Calculated properties

With HISS, we obtain for ordered Cd0.25Zn0.75S(11-20) surface [R3m] (thickness t = 3.9 Å) a calculated band gap of 4.2 eV. When Cd0.25Zn0.75S (alloy, P63mc) is measured, the band gap is 3.2 eV (film, optical absorption).
With r²SCAN, we obtain for Pt5MoV4(1 1 0) surface [P4/mmm] (thickness t = 5.7 Å) a surface energy of 2.8 J/m2.
With HSE06, we obtain for Co_Ru in rutile RuO2 (25% Co doping) a density of states within about 0.4 eV of the Fermi level of 0.248 states/eV per atom.
Calculations on ordered Zr0.5Ti0.5CoNi6 [I4/mmm] with GGA-PBEsol yield a formation energy of -0.2 eV/atom.